First-principles data

Task: estimate the PBEsol result for KIr₄O₈ [F-43m].
Answer: volume 13.8 Å3/atom
In the lab, KIr4O8 (I4/m) shows a volume of 12.23 Å³/atom (110 K, diffraction).

Task: estimate the r2SCAN+U result for Na₃FeO₄ [C2/m] (remark: the magnetic order is undecided).
Answer: largest atomic magnetic moment 2.84 Bohr magnetons, spontaneous magnetization 0.45 T, spin polarization ratio at the Fermi energy (absolute value) 40 % and energy advantage of parallel spin alignment over the best alternative arrangement 0.0 meV per magnetic atom